Formula	Space group	Case	Functional	Result	experiment
rocksalt CeTe	-	(001)-plane biaxial strain: -0.75%	PBEsol	volume 29.8 Å³ per atom	unstrained CeTe (Fm-3m): volume 31.95 Å³/atom (diffraction)
Y3AlN4	Cm	-	MS2	calculated band gap 1.93 eV	-